Calculated properties

Crystal, Symmetry, Case, Theory, Calculated energy gap [eV], lab value
BiSb₃Te₆, Pm, "two-dimensional (2D) nanosheet, 2 monolayers", PBE0@PBE, 1.30, "bulk BiSb3Te6 (alloy, R-3m): band gap 0.17 eV (FTIR absorption edge)"